Simulation summary

formula	symmetry	system	functional	remark	result	measured
W2S3Se	P21/m, no. 11	ultrathin sheet, 1 layer	optB86b-vdW	doubtful	ionization potential (IP) 5.48 eV	-
BiSbS3	P21/m, no. 11	ultrathin sheet, 2 layers	PBE+D3(BJ)	-	CBM depth below vacuum 5.17 eV	-
lead tungstate	C2/c, no. 15	neutral oxygen self-interstitial (O_i), 24-atom cell, from the pure elements	revTPSS	doubtful: it includes the strain energy of another functional's geometry	ΔE_f 1.52 eV	-
Al2Ga4P3As3	P1, no. 1	-	DFT (PBEsol)	-	v_L (polycrystal) 5.749 km s⁻¹; v_t (polycrystal) 3.305 km s⁻¹; Θ_D (elastic) 393.4 K	-
carbon	-	silicon at a substitutional site (SiC) in a sheet, 3.12% Si	LAK	-	calculated electronic gap between occupied and empty levels 0.198 eV	-
(001)-oriented Nb2VSi6 surface	C222, no. 21	13.0 Å film	DFT (r2SCAN)	doubtful: it includes the strain energy of another functional's geometry	γ_surf 2.27 J/m^2	-
Sc2Sn2O7	Fd-3m, no. 227	neutral scandium self-interstitial (Sc_i), 44-atom cell, from the pure elements	PET-OMat-S (machine-learned potential)	-	ΔE_f 3.04 eV	-
BaS2	C2/c	-	MACE-MPA-0+D3(BJ) (machine-learned potential)	-	average volume per atom 29.4 Å3/atom	volume 29.04 Å³/atom (diffraction)
Hf2SnS3Se3	Cm	-	PET-OMat-S+D3(BJ) (machine-learned potential)	-	Voigt–Reuss–Hill shear modulus 23.23 GPa; aggregate Young's modulus Y (VRH) 58.12 GPa; ν_VRH 0.251	-
(110)-oriented B2 ruthenium monosilicide surface	-	6.1 Å film	optB88-vdW	doubtful: it includes the strain energy of another functional's geometry	γ_surf 1.68 J/m^2	-
6H-SiC	P63mc	neutral C-on-Si antisite (site 2 of 3), 48-atom cell, C-rich	MACE-MPA-0+D3(BJ) (machine-learned potential)	-	ΔE_f 3.50 eV	-
SnPtS2Se2	Pm, no. 6	neutral platinum antisite on the sulfur site (PtS) (next to 1 Pt and 2 Sn), 24-atom cell, from the pure elements	SevenNet-0 (machine-learned potential)	doubtful: it includes the strain energy of another functional's geometry	ΔE_f 0.20 eV	-
Th4AsP3Te4	I-42m, no. 121	-	DFT (r2SCAN)	doubtful	electronic density of states near the Fermi level (within about 0.4 eV) 0.234 states/eV per atom	-
Sr2HfSnO6	C2/m	-	DFT (PBEsol)	-	lattice constant a 9.916 angstrom; b lattice parameter 5.737 angstrom; cell parameter along the c axis 5.766 angstrom	-
GeSiO4	I41md, no. 109	-	DFT (PBEsol)	-	lattice constant a 6.098 angstrom; cell parameter along the c axis 5.569 angstrom	-
CdSnSiGeO7	P1, no. 1	-	DFT (r2SCAN)	doubtful: it includes the strain energy of another functional's geometry	formation energy from the elements -2.09 eV atom⁻¹	-
CdBeSeTe	P3m1, no. 156	antimony on the tellurium site (SbTe), 1 in 9	DFT-LDA	doubtful	total spin moment m_s of the cell 0.466 Bohr magnetons; largest atomic spin magnetic moment 0.064 Bohr magnetons	-
GaS	R3m	sheet, 2 layers	PBE+D3(BJ)	-	energy of cleavage 0.31 J/m^2	-
zircon-type ScPO4	I41/amd	-	DFT (PBE)	doubtful	reciprocal of the direction-averaged inverse hole effective mass 2.490 m₀	-
In4SeS3	Pm-3m, no. 221	-	DFT-LDA	-	average volume per atom 22.0 Å3/atom	-
(0001)-oriented β-silicon nitride surface	-	4.4 Å film	DFT (PBE)	-	ionization potential (IP) 5.86 eV	-
(010)-oriented NbW surface	Cmmm, no. 65	4.5 Å film	DFT (PBE)	-	WF 4.54 eV	-
Pb4HfTiSn2O12	I4mm, no. 107	-	PBEsol+U	-	calculated band gap 2.07 eV	-
ZnLa2TiO6	R-3	neutral Zn-on-La antisite, 30-atom cell	DFT (PBE)	-	average outward displacement of the defect's nearest neighbors -0.317 angstrom; greatest distance moved by any host atom 0.322 angstrom	-